formula  space group  system  expt.  method  remark  result
B2 rhodium aluminide  -  -  formation enthalpy = -212.7 kJ/mol (powder, direct synthesis calorimetry)  rev-vdW-DF2  -  formation energy -1.07 eV/atom
C2 Hf1 Ta1  P4/nmm  superlattice with 2/2 periodicity  -  DFT-PBE  -  density of states within about 0.4 eV of the Fermi level 0.271 states/eV per atom
tetragonal lead titanate  -  (001) biaxial strain, ε = +0.8%  -  PBEsol on HSE06 bands with spin–orbit coupling  -  hole mobility at 300 K (mean over directions) 80.66 cm²/(V s); hole mobility at 300 K (in the strained plane, on average) 100.7 cm²/(V s); hole mobility at 300 K (normal to the strained plane) 40.52 cm²/(V s)
Mg1 Tl2 Y3  P-3m1  -  -  PET-OMAD-S (machine-learned potential)  -  formation energy -0.40 eV/atom
MgO  Fm-3m  +1.5% shear strain between [001] and [110]  -  PBE+D4  -  mean electron effective mass 0.35 m_e
Bi2O2Se  I4/mmm  +1.5% biaxial strain in the (001) plane  unstrained Bi2O2Se (tetragonal anti-ThCr2Si2 type, I4/mmm): electron mass = 0.17 m_e (single crystal, in the basal plane, Shubnikov-de Haas)  DFT-PBEsol  doubtful: the gap is so narrow that the bands may be inverted  mean electron effective mass 0.15 m_e
Lu  P63/mmc  -  bulk modulus = 47.4 GPa (298 K)  DFT-PBEsol  -  bulk modulus 50 GPa
Ag1 Cu2 Rh1  P4/mmm  -  -  AM05  without LO-TO splitting  highest zone-center phonon frequency 258 cm-1
SnSiO4  Cmmm  on the lattice of SnGeO4  -  DFT-PBE  -  hole mass (harmonic mean over directions) 1.479 m_e
half-Heusler TiCoAs  -  -  -  DFT (LDA)  -  bulk modulus 194 GPa
beta-AgI  P63mc  at 2 GPa  AgI (wurtzite, P63mc) at ambient pressure: band gap = 2.8 eV (300 K)  DFT (LDA)  -  theoretical band gap 1.08 eV
layered LiRhO₂  -  -  -  SCAN  -  formation energy -1.55 eV/atom